How well do first-principles methods describe hambergite (Be2(BO3)(OH))?

### Volume
| source | value | notes |
|---|---|---|
| PBE+D3 | 8.21 Å³/atom | calculated |
| revPBE | 8.8 Å³/atom | calculated |
| GGA-PBE | 8.51 Å³/atom | calculated |
| RPBE | 8.88 Å³/atom | calculated |
| GGA-PBEsol | 8.19 Å³/atom | calculated |
| revPBE+D3 | 8.16 Å³/atom | calculated |
| PBE0 | 8.27 Å³/atom | calculated |
| r2SCAN+D4 | 8.08 Å³/atom | calculated |
| r2SCANh | 8.15 Å³/atom | calculated |
| HSE | 8.28 Å³/atom | calculated |
| r²SCAN | 8.19 Å³/atom | calculated |
| HSEsol | 8.05 Å³/atom | calculated |
| DFT-LDA | 7.81 Å³/atom | calculated |
| HSE06+D3 | 8.03 Å³/atom | calculated |
| experiment | 8.27 Å³/atom | diffraction |
| experiment | 8.25 Å³/atom | diffraction |

### Density
| source | value | notes |
|---|---|---|
| r2SCAN+rVV10 | 2.41 g/cm³ | calculated |
| r²SCAN | 2.38 g/cm³ | calculated |
| experiment | 2.4 g/cm³ | hambergite |
| experiment | 2.36 g/cm³ | hambergite, printed as specific gravity |
| experiment | 2.35 g/cm³ | hambergite, specific gravity |
| experiment | 2.3 g/cm³ | hambergite |